First-principles data

formula, space group, system, theory, remark, result, observed
WOs2Ga, P4/mmm, -, LDA, -, DOS within ~0.4 eV of E_F 0.596 states/eV per atom, -
Cu2ZnSiO4, C2/m, "S incorporated on the O sublattice (S_O) (4-fold site), 1/16 substitution", HSE06, doubtful: it includes the strain energy of another functional's geometry, energy of substitution 3.6 eV, -
CaVGe3, P63/mmc, -, LDA, doubtful: it includes the strain energy of another functional's geometry, heat of formation -0.4 eV per atom, -
HfTaSSe3, P3m1, "neutral Hf vacancy (V_Hf), 24 atoms/cell", HSE06+D3(BJ), -, DOS within ~0.4 eV of E_F 0.488 states/eV per atom, -
Cd4S3Te, Cm, "(010) surface, 10.6 Å film", HSE06, -, calculated bandgap energy 2.4 eV, -
Pb4STeSe2, P4/mmm, -, HSE06, -, calculated bandgap energy 0.6 eV, -
(11-20)-oriented FeCo5Pd2 surface, P3m1, film 5.1 angstroms in thickness, HSE06, -, calculated bandgap energy 0.0 eV, -
ZnSnSbBi, -, "film with its surfaces parallel to the (11-20) planes, slab thickness of about 9 Å, indexed in the ordered cell, Bi atoms nearest the surface replaced with P", HSE06, -, calculated lowest direct band-gap energy E_dir 0.824 eV, -
ZrNiCuAl, F-43m, -, PET-OMat-S (machine-learned potential), -, heat of formation -0.5 eV per atom, -
(010)-oriented SnSi8C surface, Cm, film 7.4 angstroms in thickness, rVV10, doubtful: it includes the strain energy of another functional's geometry, surface formation energy 1.3 J/m^2, -
Sc3InAl2N6, Cm, "neutral In-on-Al antisite (5-fold site), 36-atom cell, from the pure elements", PBEsol, -, ΔE_f 3.0 eV, -
TiNi3Zn2, P-3m1, -, r²SCAN+rVV10, -, DOS within ~0.4 eV of E_F 0.658 states/eV per atom, -
(110)-oriented lead diselenide surface, Pa-3, film 7.6 angstroms in thickness, SevenNet-l3i5 (machine-learned potential), -, surface formation energy 0.2 J/m^2, -
cadmium gallate, P-42m, "Zn incorporated on the Ga sublattice (Zn_Ga), 1/8 substitution", DSH, -, calculated largest energy gap near the Fermi level 2.424 eV; calculated energy separation between the highest filled and lowest empty states 1.189 eV; total spin magnetic moment of the cell 1 μ_B; highest spin moment of any atom 0.250 μ_B, "undoped CdGa2O4 (Fd-3m): band gap 3.5 eV (powder, diffuse reflectance)"
rock-salt indium arsenide, Fm-3m, -, MACE-MPA-0 (machine-learned potential), -, polycrystalline longitudinal sound velocity 3.837 km/s; isotropic aggregate V_S 1.998 km/s; Debye temperature (elastic) 232.7 K, "InAs (F-43m): longitudinal speed of sound 4.35 km/s, transverse speed of sound 2.35 km/s; InAs (sphalerite, F-43m): Debye temperature 249 K (0 K)"
(001)-oriented NaScGe2O6 pyroxene surface, -, film 10.7 angstroms in thickness, MACE-MPA-0 (machine-learned potential), -, surface formation energy 1.1 J/m^2, -
Zr2TiPdTe8, Pm, "isolated sheet, 2-layer stack", r²SCAN+rVV10, -, average nearest-neighbor distance 2.761 Å; out-of-plane distance between the outermost atoms 10.38 Å; average spacing between adjacent layers 6.690 Å, -
In2Ga3P2Sb3, Cm, -, PBEsol+D3(BJ), -, calculated bandgap energy 0.0 eV, -
Ti6Ga2C, Fm-3m, -, PBEsol, without LO-TO splitting, highest Γ-point phonon frequency 643 cm-1, -
(100)-oriented TaPd2Cu surface, I4/mmm, film 7.7 angstroms in thickness, mBEEF, -, workfunction 4.8 eV, -
In2Al3Sb5, Cm, "Sn incorporated on the In sublattice (Sn_In), 1/6 substitution", r²SCAN, -, cell length a 7.745 Å; unit cell dimension b 22.52 Å; cell parameter along the c axis 4.468 Å; average distance from the dopant site to its 4 nearest neighbors 2.889 Å; relative change in volume per atom 0.947 %, -
LaYZnAl, F-43m, "neutral La vacancy (V_La), 32 atoms/cell", r²SCAN, -, mean outward NN displacement Δr around the defect -0.798 Å; maximum host-atom displacement 1.130 Å, -
Pt6Ga8Ge, R-3, "Fe substituting for Pt, 1 in 12", MACE-MPA-0 (machine-learned potential), -, energy of substitution 1.0 eV, -
MgBeZn2Te4, P3m1, "Ga incorporated on the Zn sublattice (Ga_Zn) (site 1 of 2), 1/8 substitution", PBEsol, "doubtful: the moment doesn't fit the electron count, so bands are partly filled on this k-mesh", total spin magnetic moment of the cell 0.547 μ_B; highest spin moment of any atom 0.115 μ_B, -